BiZnReO6 (P21212) / DFT-r2SCAN / density 7.42 g/cm³ / energy above competing phases 76 meV/atom / cohesive energy 4.71 eV/atom
CoRh3 (Pm-3m), H interstitial defect / DFT-r2SCAN / binding energy of one added H atom -0.18 eV / volume that one added H atom takes up 2.3 Å³ / change of the cell's net moment with one H atom added -0.23 μB / net moment lost on adding one H atom 0.23 μB
CsNa2As (Pmmn) / DFT-HSE06 / calculated least direct gap 0.84 eV / calculated band gap with spin-orbit coupling 0.75 eV
Ba4As2Te (I-42d) / r2SCANh / net magnetic moment 0.00 μB/atom
Zr2S (P4/nmm) / r2SCAN+rVV10 / shear modulus 57 GPa / Young's modulus 146 GPa
MnPtSi (Pnma) / DFT-r2SCAN / formation energy -0.67 eV/atom
Cu2Zn5BeAl2Se4S6 (C222), wavelength: 561 / DFT-HSE06 / refractive index at 561 nm on HSE06's bands 2.43 / birefringence at 561 nm on HSE06's bands 0.016
CoZn3 (110) surface (Pm-3m) / r2SCAN+rVV10 / work function 4.01 eV
hexagonal YInO3 (11-20) surface (P63cm), slab: large / the study of adsorption in HSE06 (starting from r2SCAN's structures) / adsorption energy of OH by HSE06 1.46 eV
Bi4TiS8 (F-43m) / DFT-r2SCAN / formation energy -0.61 eV/atom
Li2MgPd2 (I4/mmm), (001) surface / DFT-r2SCAN / surface energy 0.34 J/m2
LiMn2FeO6 (C2/m) / r2SCAN+U (remark: the magnetic order is undecided) / net magnetic moment 0.10 μB/atom
La47Ni15ZnC (Cm) / DFT-r2SCAN / density 6.50 g/cm³ / energy above competing phases 27 meV/atom / cohesive energy 4.27 eV/atom / states at Fermi level 1.02 per eV per atom
CaYGaGeO6 (P21) / DD-r2SCANH with spin-orbit coupling / excess of the least direct gap over the band gap by DD-r2SCANH 0.10 eV
HfZr2 (100) surface (Cmcm) / DFT-r2SCAN / surface energy 1.73 J/m2
NaLiSn2N2 (Pmn21) / DFT-HSE06 / calculated band gap 1.75 eV
Al3C (10-14) surface (R-3m) / DFT-r2SCAN (remark: on (10−14), nearest to Al) / barrier to splitting gaseous H2 in r2SCAN 0.58 eV / transition-state energy for splitting H2 in r2SCAN 0.58 eV
MnAu3Sn4 (P3m1) / DFT-r2SCAN / volume 23.2 Å³/atom
BaTe (P63/mmc) / r2SCAN+rVV10 / volume 43.4 Å³/atom; vs expt.: BaTe (Fm-3m): volume 42.62 Å³/atom (diffraction)
BaThRh2 (P-6m2) / DFT-r2SCAN / density 8.97 g/cm³ / energy above competing phases 130 meV/atom / cohesive energy 5.25 eV/atom / states at Fermi level 0.33 per eV per atom
Cd2BeO3 (Cmcm) / DFT-HSE06 / calculated band gap 1.78 eV
Ba15GdMnSc15O40 (P1), (001) surface / DFT-r2SCAN / surface energy 0.99 J/m2
LiGdHg5Cd5Te6Se6 (P1) / r2SCAN+rVV10 / density 6.52 g/cm³ / energy above competing phases 96 meV/atom / cohesive energy 2.56 eV/atom
Pd8As (Cmmm) / DFT-r2SCAN / shear modulus 53 GPa / Young's modulus 144 GPa